We ran HSE06 on B3PSb2 (P3m1, trigonal) (remark: without LO-TO splitting) and found that its highest phonon wavenumber at q = 0 (without LO–TO splitting) is 770 1/cm.
When PbHgS2 (C2/m, monoclinic) is calculated with r²SCAN+rVV10, the V/N is 23.3 Å^3/atom.
We ran PET-OMAD-S (machine-learned potential) on Cu2ZnPbS4 (I-42m, tetragonal) and found that its lowest optical phonon frequency at Γ (imaginary shown as negative) is 69.94 1/cm, its average κL at 300 K is 6.797 W/m-K, its in-plane (⊥ c) lattice thermal conductivity at 300 K is 7.476 W/m-K, its lattice thermal conductivity parallel to c (300 K) is 5.438 W/m-K and its isotopically pure lattice thermal conductivity κ_pure at 300 K, averaged over x, y and z is 6.859 W/m-K.
We ran r²SCAN on ordered In0.4Ga0.2Al0.4Sb (R3m, rhombohedral) and found that its mass density is 5.060 g/cm^3, its average nearest-neighbor distance is 2.698 Å, its a-axis lattice constant is 4.468 Å, its c-axis lattice parameter is 54.78 Å and its mean Sb-site bond distance (CN = 4) is 2.738 Å.
When WMo2Cr (P4/mmm, tetragonal) is calculated with RPA@r²SCAN, the heat of formation is 0.07 eV per atom.
When SrCu3Zn2 (P6/mmm, hexagonal) is calculated with PBEsol+SOC (remark: doubtful: it includes the strain energy of another functional's geometry), the heat of formation is -0.13 eV per atom.
Experimentally, unstrained Al (Fm-3m) has a resistivity of 2.7 μΩ cm, a resistivity of 2.65 μΩ cm (bulk metal) and an electron–phonon coupling constant of 0.38 (by McMillan's formula, inverted McMillan formula from Tc and the Debye temperature). We ran GGA-PBEsol on fcc Al (uniaxial strain ∥ [111]: -1.2%) and found that its basal-plane ρe-ph at 300 K is 2.310 μΩ·cm, its ρph(300 K) along c is 2.395 μΩ·cm, its electron-phonon coupling strength λ is 0.410 and its conduction-electron mean free path at 300 K is 22.98 nm.
We ran DSH on ordered Cd0.8Mg0.2S0.8Se0.2 (R3m, rhombohedral) and found that its calculated E_gap is 2.38 eV.
We ran GGA-PBEsol on CaMg2As2O8 (P-3) and found that its bulk elastic modulus is 80 GPa.
We ran rVV10 on Si2Te3 (R-3m, rhombohedral) (keeping the Ge2Te3 lattice) and found that its near-Fermi-level density of states (DOS, window half-width ≈ 0.2 eV) is 0.581 states/eV per atom.
When AgCuIn2Se4 (I-4, tetragonal) (under +3% shear between [001] and [100]) is calculated with r²SCAN, the lowest optical phonon frequency at Γ (imaginary shown as negative) is 38.94 1/cm.
When In2Te5 (I4/m, tetragonal) (-4.5% (001) biaxial strain, out-of-plane dimension fixed) is calculated with HSE06, the calculated minimum direct band gap is 1.396 eV, the strain energy Es is 17.77 meV/atom and the average in-plane stress (σxx + σyy)/2 (tensile > 0) is -2.172 GPa.